Calculated properties

1. Au2MgSiSe2Te2 in C2, on the lattice of Au2CdSiSe2Te2: B3LYP calculated bandgap 1.89 eV
2. Ti<sub>2</sub>SO<sub>2</sub> in C2, #5: HSE enthalpy of formation -2.32 eV atom⁻¹
3. Ti4C2SbAs in P-6m2, on the lattice of Sc4C2SbAs: LAK calculated bandgap 0.00 eV
4. In<sub>2</sub>Al<sub>4</sub>AsSb<sub>5</sub> in P3m1, #156, fixed Ga<sub>2</sub>Al<sub>4</sub>AsSb<sub>5</sub> cell: HSE calculated bandgap 0.58 eV
5. Zr₂FeLiO₆ in R3: evGW0@r2SCAN calculated bandgap 4.69 eV
6. Sr<sub>2</sub>SbAsH<sub>2</sub> in Pm, #6: rev-vdW-DF2 average volume per atom 24.3 Å³ per atom
7. H<sub>6</sub>O<sub>2</sub>ICl in R3m, #160, -2% isotropic strain within the (0001) plane: r2SCAN+D3(BJ) average volume per atom 13.7 Å³ per atom
8. cubic potassium tantalum oxide, [001]–[110] shear strain: +3.6%: r²SCAN strain energy per atom 5.536 meV atom⁻¹, shear stress component 3.881 GPa
9. ordered Hg<sub>0.5</sub>Zn<sub>0.5</sub>Se in Cm, #8, at a pressure of 2 GPa: MN12-SX calculated minimum vertical band gap 0.922 eV
10. CsScGeBr6 in P312, at 4 GPa: r²SCAN volumetric strain -19.75 %
11. scheelite zirconium orthogermanate, +4.5% isotropic strain within the (001) plane: GGA-PBEsol strain energy per atom 55.12 meV atom⁻¹, half-trace of the in-plane stress tensor (compression negative) 17.52 GPa
12. ordered In<sub>0.75</sub>Ga<sub>0.25</sub>P<sub>0.5</sub>Sb<sub>0.5</sub> in Cm, #8, at a pressure of 2 GPa: SG4 average volume per atom 27.1 Å³ per atom
13. ordered Mg<sub>0.4</sub>Cd<sub>0.6</sub>S in R3m, #160, +0.75% isotropic strain within the (0001) plane: HSE calculated bandgap 2.69 eV
14. cubic perovskite SrFeO3 in Pm-3m, -3% biaxial strain in the (110) plane: HSE (remark: without LO-TO splitting) highest optical phonon frequency at Γ 618 cm-1; vs measured: unstrained SrFeO3 (cubic perovskite, Pm-3m): highest zone-centre phonon 559 cm⁻¹ (300 K, far-infrared ellipsometry)
15. Mg<sub>2</sub>ScCu in I4/mmm, #139: PET-OMat-S (machine-learned potential) enthalpy of formation -0.13 eV atom⁻¹
16. LaZnSbN in R3m, #160: SOGGA average volume per atom 22.1 Å³ per atom
17. Ta<sub>3</sub>Tl in P4/mmm, #123, at a pressure of 4.5 GPa: vdW-DF3-opt1 (remark: without LO-TO splitting) highest optical phonon frequency at Γ 188 cm-1
18. Be<sub>3</sub>Mg<sub>2</sub>CdSe<sub>6</sub> in C2, #5: TM electron effective mass m* 0.23 m₀
19. trigonal barium silicide: MS2 calculated bandgap 0.00 eV; vs measured: BaSi2 (orthorhombic BaSi2 type, Pnma): band gap 1.3 eV (300 K, indirect)
20. VRh in Cmmm, #65: GGA-PBEsol electronic density of states near the Fermi level (within about 0.2 eV) 0.813 states/eV per atom, Fermi-surface average of v<sub>F</sub> 2.740 10⁵ m/s
21. Hf<sub>3</sub>GeC in Cmcm, #63: MACE-MPA-0 (machine-learned potential) average volume per atom 16.6 Å³ per atom
22. K2Na2MgZn3P4 in Fmm2, +2% uniaxial strain along [100]: MACE-MPA-0 (machine-learned potential) strain energy per atom 1.663 meV atom⁻¹, uniaxial tensile stress (negative in compression) 1.197 GPa
23. VZr2Se3S3 in P1: r2SCAN+D3(BJ) magnetization M 0.11 μB per atom
24. CaPd2Zn2 in I4/mmm: PET-MAD-S 1.6 (machine-learned potential) (remark: without LO-TO splitting) highest optical phonon frequency at Γ 193 cm-1
25. Cs<sub>2</sub>NaInBr<sub>3</sub>Cl<sub>3</sub> in Fmm2, #42: r2SCAN+D3(BJ) (remark: doubtful) m<sub>h</sub>* (harmonic average over directions) 1.214 m₀
26. MgNi<sub>2</sub>Cu<sub>3</sub> in P6/mmm, #191: r²SCAN enthalpy of formation 0.01 eV atom⁻¹
27. rhombohedral ScCuO<sub>2</sub>: GGA-PBEsol (remark: without LO-TO splitting) highest optical phonon frequency at Γ 693 cm-1
28. magnesium metastannate (MgSnO<sub>3</sub>) in P2<sub>1</sub>/m, #11, uniaxially strained by -2.4% along [010]: LDA (remark: without LO-TO splitting) highest optical phonon frequency at Γ 722 cm-1
29. Pd<sub>4</sub>Se in P-42<sub>1</sub>c, #114, uniaxially strained by +3.6% along [001]: r²SCAN (remark: without LO-TO splitting) highest optical phonon frequency at Γ 220 cm-1
30. PtV2S4Se2 in C2/m, on the lattice of PtNb2S4Se2: r2SCAN+D3(BJ) lowest optical phonon frequency at Γ (imaginary shown as negative) 67.49 cm-1
31. Na<sub>3</sub>Au<sub>2</sub>I in P4/mmm, #123: r²SCAN average volume per atom 25.0 Å³ per atom
32. AuScS<sub>2</sub> in R-3m, #166: LDA m<sub>h</sub>* (harmonic average over directions) 0.369 m₀, polycrystalline shear modulus in the Voigt-Reuss-Hill approximation 18.18 GPa, Hill-averaged Young's modulus 50.50 GPa, elastic modulus C<sub>11</sub> 83.96 GPa, elastic modulus C<sub>12</sub> 38.25 GPa